AlMn₄SiO₈ (P1̄, No. 2)
functional: r²SCAN
largest on-site spin moment: 4.550 μ_B

WReSe4 (P-6m2)
functional: PBE+D3(BJ)
lattice constant a: 3.275 Å
cell length c: 12.68 Å
mass per unit volume: 9.672 g/cm3
mean NN distance: 2.530 Å
minimum first-shell distance around Re: 2.524 Å
distance from rhenium to the furthest atom in its first coordination sphere: 2.524 Å

AlGaB₂N₄ (Amm2, No. 38)
functional: SevenNet-l3i5+D3(BJ) (machine-learned potential)
lowest Γ-point phonon frequency excluding acoustic modes (imaginary reported as negative): 184.4 cm^-1

NiY₆I₁₀ (P1̄, No. 2)
functional: PBEsol
lattice constant a: 7.495 Å
b: 9.417 Å
cell length c: 9.438 Å
mass per unit volume: 5.139 g/cm3
mean NN distance: 2.890 Å
minimum first-shell distance around Y: 2.618 Å
lab value: a = 7.57 Å (single crystal, 293 K, single-crystal X-ray diffraction, on the paper's own axes)

Y₂GaInN₄ (P4̄2m, No. 111)
functional: GW (G₀W₀@PBE)
computed band gap Eg: 1.1 eV

ordered W₀.₅Mo₀.₅Te₂ (P6̄m2, No. 187), +3% (0001) biaxial strain
functional: rev-vdW-DF2
out-of-plane strain normal to (0001): -1.476 %

NbAsO₅ (P4/nmm, No. 129), lattice parameters set to NbPO₅ values
functional: r²SCAN
electron effective mass m*: 1.05 m_0

TiZrLi₄Si₂O₁₀ (P4mm, No. 99), -2.4% (001) biaxial strain
functional: HSE06
computed min. direct gap: 5.696 eV

W₂NbTaS₈ (Cmmm, No. 65)
functional: PBE
DOS near EF (about ±0.4 eV): 0.429 states/eV per atom

ordered Ga₀.₂Al₀.₈As (Imm2, No. 44), uniaxial [001] strain of +0.5%
functional: LDA
total energy per atom referenced to zero strain: 0.125 meV per atom
uniaxial normal stress (compression negative): 0.379 GPa

RuGe (F-43m)
functional: LAK
ΔE relative to P213: 632.2 meV per atom

ordered InSe₀.₅S₀.₅ (P6̄m2, No. 187)
functional: PBEsol+D3(BJ)
hole effective mass (harmonic mean over directions): 0.146 m_0

Sr₂H₂ClBr (P4mm, No. 99), [110]–[001] shear strain: +2.25%
functional: rev-vdW-DF2
computed band gap Eg: 3.9 eV

ordered Ta₀.₇₅Nb₀.₂₅Ru (I4/mmm, No. 139), uniaxial [001] strain of +2.4%
functional: PBE
remark: doubtful
total energy per atom referenced to zero strain: 5.482 meV per atom

beta-brass (CuZn) (Pm-3m), -2.4% biaxial strain in the (110) plane
functional: SevenNet-l3i5 (machine-learned potential)
volume: 13 Å³/atom
lab value: unstrained CuZn (Pm-3m): volume 12.77 Å³/atom (diffraction)

NbScSiGe (Pmc2₁, No. 26)
functional: PBE
remark: doubtful: it includes the strain energy of another functional's geometry
formation enthalpy: -0.6 eV per atom

CuNiRh (P3m1, No. 156), lattice parameters set to CoNiCu values
functional: PBEsol
DOS near EF (about ±0.2 eV): 1.128 states/eV per atom
average Fermi velocity: 3.050 10⁵ m/s
spin polarization around the Fermi energy: -14.35 %
largest on-site spin moment: 0.581 μ_B

ZnCdSSe (P3m1, No. 156)
functional: PBE+D3(BJ)
electron effective mass m*: 0.11 m_0

Sb₂S₂Te (I4/mmm, No. 139), at a pressure of 1 GPa
functional: revTPSS
computed band gap Eg: 0.0 eV

NbTa₂N₃ (R32, No. 155), +1.6% (101̄0) biaxial strain
functional: PBEsol
volume: 11 Å³/atom

HfZrNi2Sn2 (R3m), +1.5% biaxial strain in the (11-20) plane
functional: MACE-MPA-0 (machine-learned potential)
volume: 19 Å³/atom

ordered Ga₀.₆₂₅Al₀.₃₇₅Se (P3m1, No. 156)
functional: PET-OMAD-S+D3(BJ) (machine-learned potential)
K0: 39 GPa

In₂ZnS₂Se₂ (Cmm2, No. 35)
functional: PBE
formation enthalpy: -0.6 eV per atom

Sn₆Mn₆Mg (P6/mmm, No. 191), -1.5% biaxial strain in (0001), no Poisson relaxation
functional: PBEsol
magnetization M: 1.0 μB per atom

SnPbSeTe (P4/mmm, No. 123), +3.6% biaxial strain in (001), no Poisson relaxation
functional: PBE
total energy per atom referenced to zero strain: 25.68 meV per atom
direction-averaged in-plane stress σip (positive for tension): 3.345 GPa

wurtzite Si₀.₅Ge₀.₅, uniaxially strained by +2.4% along [112̄0], zero transverse strain
functional: PBEsol
mean NN distance: 2.412 Å
minimum first-shell distance around Si: 2.412 Å
distance from silicon to the furthest atom in its first coordination sphere: 2.429 Å

tetragonal rutile SnO₂, -1% (001) biaxial strain
functional: rigid-ion Morse (force field)
volume: 12 Å³/atom
lab value: unstrained SnO2 (P42/mnm): volume 11.91 Å³/atom (diffraction)

GeSi₅ (I4̄m2, No. 119)
functional: PET-OMat-S (machine-learned potential)
Voigt–Reuss–Hill shear modulus: 58.17 GPa
Young's modulus E in the Hill approximation: 141.3 GPa
C11: 169.3 GPa
C12: 26.25 GPa
C13: 53.24 GPa
C33: 140.0 GPa

Al₃As₂Sb (Imm2, No. 44), -2% (001) biaxial strain
functional: PBEsol
remark: doubtful
ε(0): 12

Zn₄S₂SeTe (P1, No. 1), P1 atomic arrangement with 54% mixed pairs
functional: PBEsol
remark: doubtful: it includes the strain energy of another functional's geometry
E − E(Cm ordering): 0.417 meV per atom

NbP (Fm3̄m, No. 225)
functional: WC
DOS near EF (about ±0.2 eV): 0.736 states/eV per atom
average Fermi velocity: 6.694 10⁵ m/s
ΔE relative to I41md: 404.7 meV per atom

Mo₂Ta₂Ge₃Si₅ (Amm2, No. 38)
functional: MACE-MPA-0 (machine-learned potential)
volume: 15 Å³/atom